DFT results

Calculations on a neptunium atom occupying a uranium lattice site (Np_U) in tetragonal K2UO4 [#139] (1-in-5 replacement) with GGA-PBEsol yield a lattice constant a of 4.312 Å, a unit-cell edge length c of 13.16 Å, a mean distance between the dopant and its 6 nearest neighbours of 2.067 Å and a ΔV/V (per-atom volumes) of -0.392 %. Calculations on an indium atom occupying an yttrium lattice site (In_Y) in tetragonal BaYSe2F [#123] (1-in-8 replacement) with r²SCAN yield a lattice constant a of 5.559 Å, a unit-cell edge length c of 4.357 Å, a mean distance between the dopant and its 2 nearest neighbours of 2.189 Å and a ΔV/V (per-atom volumes) of -0.983 %. With r²SCAN, we obtain for Mn substituting for Nb in HfNb2Mo3 [P4/mmm] (1 in 8) a lattice constant a of 3.216 Å, a unit-cell edge length c of 9.772 Å, a mean distance between the dopant and its 8 nearest neighbours of 2.716 Å and a ΔV/V (per-atom volumes) of -1.691 %. Calculations on wurtzite GaAs with r²SCAN yield a lattice constant a of 3.994 Å and a unit-cell edge length c of 6.582 Å. Experiment gives it a = 3.989, c = 6.564 Å (powder). With HSE06, we obtain for a tellurium atom occupying a chlorine lattice site (Te_Cl) (site 2 of 2) in monoclinic Rb4AuICl2 [#10] (1-in-8 replacement) a lattice constant a of 8.629 Å, a unit-cell parameter b of 4.974 Å, a unit-cell edge length c of 8.591 Å, a mean distance between the dopant and its 6 nearest neighbours of 3.659 Å and a ΔV/V (per-atom volumes) of 2.345 %. Calculations on hexagonal Ca2Zn2SiGe [#187] with r²SCAN yield a lattice constant a of 4.227 Å and a unit-cell edge length c of 8.269 Å. With r²SCAN, we obtain for Fe3PtPd3Ni5 [Pm] a lattice constant a of 5.291 Å, a unit-cell parameter b of 3.625 Å and a unit-cell edge length c of 8.286 Å. With r²SCAN, we obtain for monoclinic NiCo2Se4 [C2/m] a lattice constant a of 12.11 Å, a unit-cell parameter b of 3.536 Å, a unit-cell edge length c of 6.110 Å, a ρ of 7.151 g/cc, a ⟨dNN⟩ of 2.377 Å and a β angle of the conventional unit cell of 119.0 degrees. Calculations on orthorhombic Cs2Sb [#62] with r²SCAN yield a lattice constant a of 16.35 Å, a unit-cell parameter b of 6.458 Å and a unit-cell edge length c of 11.23 Å. When it is measured, a = 15.985, b = 6.319, c = 10.995 Å (diffraction, on the paper's own axes). With GGA-PBEsol, we obtain for Cu substituting for Co (next to 2 Co, 2 Fe, 6 Ni and 2 Pt) in FeCo3PtNi3 [P2/m] (1 in 12) a lattice constant a of 5.028 Å, a unit-cell parameter b of 3.520 Å, a unit-cell edge length c of 5.066 Å, a mean distance between the dopant and its 12 nearest neighbours of 2.534 Å and a ΔV/V (per-atom volumes) of 0.262 %. With GGA-PBEsol, we obtain for a lithium atom occupying a vanadium lattice site (Li_V) in hexagonal VB2 (1-in-8 replacement) a lattice constant a of 2.977 Å, a unit-cell edge length c of 2.996 Å, a mean distance between the dopant and its 12 nearest neighbours of 2.271 Å and a ΔV/V (per-atom volumes) of -0.168 %. With r²SCAN, we obtain for hexagonal YbPdPb [#189] a lattice constant a of 7.897 Å, a unit-cell edge length c of 3.779 Å, a ρ of 11.88 g/cc, a ⟨dNN⟩ of 2.940 Å and a smallest interatomic separation of 2.859 Å. Calculations on an indium atom occupying a gallium lattice site (In_Ga) (4-fold site) in orthorhombic SrFeGa4 [#51] (1-in-16 replacement) with r²SCAN yield a lattice constant a of 7.881 Å, a unit-cell parameter b of 3.975 Å, a unit-cell edge length c of 7.462 Å, a mean distance between the dopant and its 2 nearest neighbours of 2.525 Å and a ΔV/V (per-atom volumes) of 2.211 %. Calculations on AlB6N7 [C2] with r²SCAN yield a lattice constant a of 8.299 Å, a unit-cell parameter b of 3.733 Å and a unit-cell edge length c of 5.903 Å. Calculations on orthorhombic ZrTiN [#31] with r²SCAN yield a lattice constant a of 3.170 Å, a unit-cell parameter b of 5.198 Å, a unit-cell edge length c of 5.185 Å, a ρ of 5.950 g/cc, a ⟨dNN⟩ of 2.146 Å and a smallest interatomic separation of 2.092 Å. Calculations on orthorhombic Sc6NiZn5 [#65] with r²SCAN yield a lattice constant a of 4.671 Å, a unit-cell parameter b of 13.99 Å and a unit-cell edge length c of 6.596 Å.